DFT results

1. beta-Ge3N4 [P63/m]: HSE06 computed least direct gap 3.74 eV
2. chalcopyrite AgInS2 [I-42d]: HSE06 computed least direct gap 1.53 eV [measured: band gap 1.91 eV (chalcopyrite, 300 K, direct, photoconductivity)]
3. Ba3InS4Cl [I4/mcm], on the r2SCAN+rVV10 structure: QSGW computed least direct gap 5.25 eV
4. BaV2O6·H2O [P212121], on the r2SCAN structure: DD-RSH-CAM with spin-orbit coupling computed least direct gap 6.85 eV
5. elpasolite AgCl6Cs2Sb: PBE0 computed least direct gap 3.97 eV
6. ilmenite NiTiO3 [R-3], on the r2SCAN+U structure: PBE0 computed least direct gap 5.06 eV
7. K2Te [Fm-3m], on the r2SCAN+rVV10 structure: HSE06 with spin-orbit coupling computed least direct gap 2.82 eV
8. Mn3S12Sb4Sm2 [C2/m, #12]: PBEsol (remark: 4f levels left out) computed least direct gap 0.76 eV [measured: optical gap 1.5 eV]
9. orthorhombic YF3 [Pnma]: LAK computed least direct gap 8.63 eV
10. ZrTe3O8 [Ia-3]: r2SCAN computed least direct gap 4.27 eV
11. pyrochlore O7Sn2Ta2: AM05 computed least direct gap 1.62 eV
12. LaRhO3 [Pnma], on the r2SCAN structure: an optimally tuned hybrid with spin-orbit coupling computed least direct gap 1.41 eV [measured: band gap 1.35 eV]
13. Cs2Hg3S4 [Ibam]: HSE06, corrected for spin-orbit coupling computed least direct gap 2.81 eV [measured: band gap 2.81 eV (direct)]
14. beta-Ga2O3 [C2/m]: LDA computed least direct gap 2.52 eV [measured: smallest direct gap 4.9 eV (β, ARPES)]
15. rock-salt MgS [Fm-3m]: r²SCAN0 computed least direct gap 6.17 eV
16. Ca2Fe2O5 [Pnma, #62]: HSE06+D3 computed least direct gap 3.32 eV
17. CaO5Te2 [P21/c, #14]: RPBE computed least direct gap 3.84 eV
18. orpiment (As2S3) [P21/c], on the r2SCAN+rVV10 structure: G0W0@r²SCAN computed least direct gap 3.22 eV [measured: As2S3 (phase not stated): smallest direct gap 2.9 eV (single crystal, optical absorption and reflectivity)]
19. CsTe3TmZn [Cmcm, #63]: r²SCAN0 (remark: 4f levels left out) computed least direct gap 3.05 eV
20. zabuyelite (CLi2O3): RPBE computed least direct gap 5.35 eV [measured: optical gap 7.5 eV (roughly, between 7.1 and 7.6 eV by the onset's assumed shape, at 295 K, by reflection electron energy loss spectroscopy)]
21. rhombohedral I3Sb, on the r2SCAN+rVV10 structure: PBE0 computed least direct gap 3.25 eV [measured: band gap 2.2 eV]
22. β-AgI [P63mc]: HSE06+D3 computed least direct gap 2.52 eV [measured: band gap 2.8 eV]
23. BiGeRbS4 [P21/c, #14], on the r2SCAN+rVV10 structure: CAM-B3LYP computed least direct gap 5.32 eV
24. Cs2Ge3Te8Zn [P212121, #19], on the r2SCAN+rVV10 structure: B3LYP (remark: it relaxed far from the starting structure) computed least direct gap 1.51 eV [measured: band gap 1.07 eV (orthorhombic)]
25. Ba3Er2P4S16 [Pbcn, #60]: AM05 (remark: 4f levels left out) computed least direct gap 2.38 eV
26. inverse spinel CuFe2O4 [Imma, #74]: PBE+U computed least direct gap 0.62 eV
27. EuGeK2Se5 [P21/c, #14]: revPBE (remark: it relaxed far from the starting structure) computed least direct gap 0.09 eV [measured: band gap 1.84 eV (monoclinic)]
28. rock-salt EuTe [Fm-3m, #225]: r²SCANh computed least direct gap 1.14 eV
29. cotunnite-type CaH2 [Pnma, #62]: B3LYP computed least direct gap 5.47 eV
30. Cu2O5S2Sc2Sr3 [I4/mmm, #139]: PBE0 computed least direct gap 3.75 eV [measured: band gap 3.14 eV (undoped)]
31. Cu2O2Pb [C2/c, #15], on the r2SCAN structure: an optimally tuned hybrid with spin-orbit coupling computed least direct gap 1.84 eV [measured: band gap 1.7 eV (powder, optical measurement)]
32. huntite-type Al3B4O12Y: PBE0 computed least direct gap 8.23 eV [measured: optical gap 7.29 eV (vacuum-ultraviolet transmission cutoff)]